When a neutral Y vacancy in RbLi2YCl6 [R-3] (40-atom cell) is calculated with HSE12s, the calculated widest gap near the Fermi level is 4.923 eV, the calculated gap between filled and empty levels is 0.795 eV, the net spin moment of the cell is 3 μB and the largest spin moment on one atom is 0.432 μB. When Al6N3P2As [Pm] is calculated with HSE, the calculated widest gap near the Fermi level is 0.449 eV and the calculated gap between filled and empty levels is 0.449 eV. We ran optB88-vdW on cubic perovskite barium tin oxide and found that its calculated widest gap near the Fermi level is 0.569 eV and its calculated gap between filled and empty levels is 0.569 eV. Experimentally, it has a band gap of 3.1 eV (perovskite). When the neutral selenium vacancy (site 3 of 3) in SrAg$_{2}$SiSSe$_{3}$ [P1, #1] (32-site supercell) is calculated with r²SCAN, the calculated widest gap near the Fermi level is 1.307 eV and the calculated gap between filled and empty levels is 1.307 eV. When Mg$_{3}$BN$_{3}$ (magnesium boron nitride) [P4/mmm, #123] is calculated with DD-r²SCANH, the calculated widest gap near the Fermi level is 1.958 eV and the calculated gap between filled and empty levels is 1.958 eV. When substitutional silicon on the oxygen site in lime (calcia) (1 out of 16) is calculated with r²SCAN+D3(BJ)-ATM, the calculated widest gap near the Fermi level is 1.329 eV and the calculated gap between filled and empty levels is 0.000 eV. Measurements on undoped CaO (rocksalt, Fm-3m) find a band gap of 6.9 eV. We ran HSE on substitutional gold on the cadmium site (site 2 of 2) in Cd$_{2}$HgAsI$_{3}$ [Pm, #6] (1 out of 8) and found that its calculated widest gap near the Fermi level is 1.111 eV and its calculated gap between filled and empty levels is 0.000 eV. We ran HSE on TiVRhGa [F$\bar{4}$3m, #216] and found that its calculated widest gap near the Fermi level is 0.806 eV, its calculated gap between filled and empty levels is 0.806 eV and its largest spin moment on one atom is 2.469 μB. We ran HSE on Mg$_{4}$Ag$_{8}$Ga$_{4}$OF$_{27}$ [Pm, #6] and found that its calculated widest gap near the Fermi level is 1.769 eV, its calculated gap between filled and empty levels is 1.592 eV and its largest spin moment on one atom is 0.454 μB. When monoclinic H$_{2}$CdO$_{2}$ is calculated with evGW0@r²SCAN, the calculated widest gap near the Fermi level is 3.879 eV and the calculated gap between filled and empty levels is 3.879 eV. In experiments on H2CdO2 (P-3m1), the band gap is 4.45 eV (nanostructure, 40 nm, optical absorption). We ran HSE on a neutral lithium interstitial in Ba$_{2}$HfSe$_{4}$ [P2$_{1}$/m, #11] (28-site supercell) and found that its calculated widest gap near the Fermi level is 2.870 eV and its calculated gap between filled and empty levels is 0.000 eV. When substitutional indium on the magnesium site in Ba$_{2}$MgBi$_{2}$ [C2/c, #15] (1 out of 6) is calculated with HSE, the calculated widest gap near the Fermi level is 0.700 eV and the calculated gap between filled and empty levels is 0.000 eV.